{"formula": "ordered Sc0.5Al0.5N", "sg": "P4/mmm", "case": "(110)-plane biaxial strain: +1.6%, cell clamped out of plane", "xc": "MACE-MPA-0 (machine-learned potential)", "remark": "without LO-TO splitting", "top optical phonon [cm-1]": 517}
{"formula": "Hf5S2Se8", "sg": "P-3m1", "experiment": "HfS0.4Se1.6 (alloy, CdI2-type layered hexagonal, P-3m1): band gap 1.35 eV (300 K, optical absorption)", "xc": "GGA-PBE", "calculated band gap [eV]": 0.3}
{"formula": "TaNbC2", "sg": "R-3m", "case": "+0.75% uniaxial strain along [0001]", "xc": "MACE-MPA-0 (machine-learned potential)", "lowest optical phonon at the zone centre (negative if imaginary) [cm⁻¹]": 97.26}
{"formula": "CsCl-type NiTi", "experiment": "NiTi (P21/m): volume 13.73 Å³/atom (diffraction)", "xc": "LDA", "volume [Å³/atom]": 13}
{"formula": "CuF2", "sg": "Pbca", "xc": "r2SCAN+rVV10", "remark": "not the ground state", "net moment [μB/atom]": 0.3}
{"formula": "cubic CoSe2", "sg": "Pa-3", "case": "under uniaxial strain of +1% in the [111] direction", "experiment": "unstrained CoSe2 (Pa-3): volume 16.76 Å³/atom (diffraction)", "xc": "GGA-PBEsol", "volume [Å³/atom]": 16}
{"formula": "BaZrGe2", "sg": "Pmn2_1", "case": "ε = +2% along [010], all other strain components zero", "xc": "rSCAN", "density of states within about 0.2 eV of the Fermi level [states/eV per atom]": 0.534}
{"formula": "TiNiSi", "sg": "P-62m", "xc": "GGA-PBEsol", "energy of formation [eV/atom]": -0.8}
{"formula": "ordered ZnSe0.5Te0.5", "sg": "P3m1", "case": "ε = +3% along [0001], all other strain components zero", "xc": "Stillinger-Weber (force field)", "lowest optical phonon at the zone centre (negative if imaginary) [cm⁻¹]": 75.52}
{"formula": "Zn2HgS2Te", "sg": "P3m1", "xc": "GGA-PBEsol", "shear modulus (Hill average) [GPa]": 16.30, "Young's modulus (Hill average) [GPa]": 44.71, "elastic constant C11 [GPa]": 83.05, "elastic constant C12 [GPa]": 40.88, "elastic constant C13 [GPa]": 41.08, "elastic constant C33 [GPa]": 115.7}
{"formula": "Ni3Au2Cd3", "sg": "Pmmm", "case": "+0.8% biaxial strain parallel to (001)", "xc": "GGA-PBE", "longest distance from Ni to its first shell of neighbours [Å]": 2.941, "strain normal to the (001) plane [%]": -0.974}
{"formula": "ordered Sn0.5Si1.5GeC", "sg": "P3m1", "xc": "GFN1-xTB (tight binding)", "volume [Å³/atom]": 17}